First-principles data

formula; space group; case; functional; remark; result; experimental value
cubic Zn4P6N12S; I-43m; C-for-N substitution (C_N), in equilibrium with the phases into which the crystal would decompose; r2SCAN with HSE06 band edges; -; energy of defect formation with the Fermi level at the gap centre 1.94 eV; -
monoclinic Sn3Se3S; P21/m; -; r2SCAN+rVV10; -; calculated Eg (with SOC) 0.00 eV; -
monoclinic HfO2; P21/c; interstitial N next to interstitial N; r²SCAN; N_i can rearrange into a lower defect; "Eb for (N_i–N_i)⁴⁺ from N_i²⁺ + N_i²⁺ (positive means attraction) -0.17 eV; Eb for (N_i–N_i)²⁺ from N_i¹⁺ + N_i¹⁺ (positive means attraction) 1.87 eV; Eb for (N_i–N_i)⁰ from N_i⁰ + N_i⁰ (positive means attraction) 3.21 eV; Eb for (N_i–N_i)¹⁻ from N_i¹⁻ + N_i⁰ (positive means attraction) 2.47 eV; Eb for (N_i–N_i)²⁻ from N_i¹⁻ + N_i¹⁻ (positive means attraction) 1.67 eV"; -
tetragonal SmMn2Si2(001) surface; I4/mmm; Si termination above 2 Mn; r²SCAN; -; work function Φ 4.9 eV; -
orthorhombic ordered Na0.5Li1.5Ge(001) surface; Pnma; a half layer of Na termination above Ge; r²SCAN; -; work function Φ 3.5 eV; -
hexagonal Ba3Cr2MoO9(10-12) surface; P63/mmc; Ba (out of BaO2) termination above a half layer of Ba, 2 O (out of BaO2) and Cr, from the bulk band edges; r2SCAN+U; -; E_vac − E_VBM 3.5 eV; -
cubic Ti3NbN4(210) surface; Pm-3m; TiNbN2 termination above Ti2N2 and, on the other side, Ti2N2 termination above TiNbN2; r²SCAN; -; "average surface energy 2.18 J/m2; half the trace of the mean surface stress tensor (tensile positive) 1.5 N/m"; -
tetragonal Sr5In3(001) surface; I4/mcm; a half layer of In termination above 2 Sr; r²SCAN; -; isotropic part of the surface stress tensor (positive for tension) -0.6 N/m; -
4H-carborundum; -; O–O complex (O_C–O_C); HSE; -; "Eb for EF at midgap (positive means attraction) 0.29 eV; Eb for EF at the CBM (positive means attraction) 1.40 eV; Eb for neutral pair from neutral constituents (positive means attraction) 1.33 eV"; -
tetragonal AgCu2PS4; I-42m; As-for-S substitution (As_S); r2SCAN with HSE06 band edges; -; photoluminescence linewidth at room temperature for recombination of a valence-band hole with the defect in charge state -1 0.21 eV; -
triclinic AgP15(001) surface; P-1; P termination above 2 P, 2 P, P and P; r2SCAN+rVV10; -; surface formation energy 0.2 J/m2; -
MgCN2; R-3m; -; r²SCAN; -; enthalpy of formation -0.8 eV/atom; formation enthalpy = -60.3 kcal/mol, or -0.654 eV/atom (298 K)
NaPrO2; I41/amd; O vacancy; DD-RSH-CAM; "further charges may be stable; 4f levels left out"; "double donor level (2+/1+) above Ev 3.72 eV; double donor level (2+/1+) below Ec 2.58 eV; donor level (1+/0) above Ev 4.88 eV; donor level (1+/0) below Ec 1.42 eV"; -
K3VO3S; P21/m; S on O's site, site 2e at 0.69 0.25 0.52; r2SCAN with HSE06 band edges; further charges may be stable; "donor level (1+/0) above Ev 0.80 eV; donor level (1+/0) below Ec 3.53 eV"; -
tetragonal VAuGa(101) surface; P4/nmm; Au termination above V; r²SCAN; -; surface formation energy 1.6 J/m2; -
monoclinic ordered Ba0.25Sr0.25Ca0.5Te(31-1) surface; P2/m; SrCaTe2 (out of BaSrCa2Te4) termination above BaSrCa2Te4, from the bulk band edges; HSE; -; E_vac − E_VBM 4.9 eV; -
argyrodite-type Ag7AsS6; -; -; r²SCAN; -; enthalpy of formation -0.2 eV/atom; formation enthalpy = -201 kJ/mol, or -0.149 eV per atom (by electromotive force measurements)
orthorhombic BaMnO(BO3); Pnma; (001) facet, O termination above B, 2 O, Ba and O, from the bulk band edges; r2SCAN+U; -; E_vac − E_VBM 4.8 eV; -
cubic ordered CdTe0.875Se0.125(110) surface; F-43m; a half layer of Cd4Te4 termination above Cd4Te3Se, from the bulk band edges; HSE; -; electron affinity (EA) 4.5 eV; -
tetragonal Mo5Ge3(110) surface; I4/mcm; 2 Ge termination above 2 Mo and, on the other side, 2 Mo termination above Ge; r²SCAN; -; "average surface energy 1.87 J/m2; half the trace of the mean surface stress tensor (tensile positive) 2.5 N/m"; -
orthorhombic diyttrium triselenide; Fddd; Hf-for-Y substitution (Hf_Y), site 16g at 0.12 0.12 0.04; r2SCAN+rVV10 with HSE06 band edges; -; "donor level (1+/0) above Ev 2.05 eV; donor level (1+/0) below Ec 0.03 eV"; -
orthorhombic ordered InAs0.25P0.75; Amm2; N-for-P substitution (N_P), site 4d at 0 0.25 0.62, in the growth that favours it most; r2SCAN+rVV10 with HSE06 band edges; -; "defect formation energy of the 0 charge state for EF at the valence band edge 1.56 eV; defect formation energy of the -1 charge state for EF at the valence band edge 3.11 eV"; -
monoclinic Sr3CuPtO6(001) surface; C2/c; O termination above SrCu, from the bulk band edges; HSE; -; E_vac − E_VBM 4.8 eV; -
Gd2Mo0.5Ti1.5O7; I41/a; random alloy; r2SCAN+U; -; "average sphere-integrated spin moment magnitude per Gd atom 6.83 μ_B; average sphere-integrated spin moment magnitude per Mo atom 1.11 μ_B"; -